{"compound": "NiFe", "space_group": "R3̄m, No. 166", "method": "DFT (LDA)", "electronic density of states near the Fermi level (within about 0.2 eV) [states/eV per atom]": 0.947, "average electron speed at the Fermi level [10⁵ m/s]": 3.420, "near-E_F spin polarization [%]": -39.69, "largest local spin magnetic moment μ_spin [μB]": 2.402, "measured": "NiFe (alloy, Fm-3m): ordered moment = 2.6 μB (for Fe, neutron diffuse scattering)"}
{"compound": "GaBNSb", "space_group": "R3m, No. 160", "method": "RPBE", "electronic density of states near the Fermi level (within about 0.2 eV) [states/eV per atom]": 0.125}
{"compound": "NbPt₂(001) slab", "space_group": "Immm, No. 71", "system": "4.2 Å slab", "method": "DFT-PBEsol", "electronic density of states near the Fermi level (within about 0.2 eV) [states/eV per atom]": 1.034}
{"compound": "CoNiSi4", "space_group": "C2/m", "system": "(100) surface, 6.2 Å film", "method": "r²SCAN+rVV10", "remark": "doubtful: the k-mesh, or the interpolation on it, may be too coarse", "electronic density of states near the Fermi level (within about 0.2 eV) [states/eV per atom]": 0.222}
{"compound": "Pt₅NiGe₃Si(010) slab", "space_group": "Amm2, No. 38", "system": "5.2 Å slab", "method": "DFT-PBEsol", "electronic density of states near the Fermi level (within about 0.2 eV) [states/eV per atom]": 0.434}
{"compound": "WMoSi₄(110) slab", "space_group": "P4/mmm, No. 123", "system": "4.5 Å slab", "method": "optB88-vdW", "electronic density of states near the Fermi level (within about 0.2 eV) [states/eV per atom]": 0.692}
{"compound": "AgAl3", "space_group": "R-3m", "system": "(010) surface, 4.3 Å film", "method": "DFT (r2SCAN)", "electronic density of states near the Fermi level (within about 0.2 eV) [states/eV per atom]": 0.374}
{"compound": "HfTiN₂(010) slab", "space_group": "Pmmn, No. 59", "system": "8.7 Å slab", "method": "DFT (r2SCAN)", "electronic density of states near the Fermi level (within about 0.2 eV) [states/eV per atom]": 0.410}
{"compound": "hcp Y", "space_group": "P63/mmc", "system": "(10-10) surface, 12.5 Å film", "method": "DFT-PBEsol", "electronic density of states near the Fermi level (within about 0.2 eV) [states/eV per atom]": 1.860}
{"compound": "orthorhombic MnP", "space_group": "Pnma", "system": "(001) surface, 11.7 Å film", "method": "DFT (LDA)", "electronic density of states near the Fermi level (within about 0.2 eV) [states/eV per atom]": 0.590, "near-E_F spin polarization [%]": -36.81, "largest local spin magnetic moment μ_spin [μB]": 2.592}
{"compound": "CoCu", "space_group": "P-6m2", "system": "(11-20) surface, 6.1 Å film", "method": "DFT-PBE", "electronic density of states near the Fermi level (within about 0.2 eV) [states/eV per atom]": 1.033, "near-E_F spin polarization [%]": -71.43, "largest local spin magnetic moment μ_spin [μB]": 1.820}
{"compound": "B2 CoAl", "space_group": "Pm-3m", "system": "(110) surface, 10.0 Å film", "method": "DFT (r2SCAN)", "electronic density of states near the Fermi level (within about 0.2 eV) [states/eV per atom]": 0.538}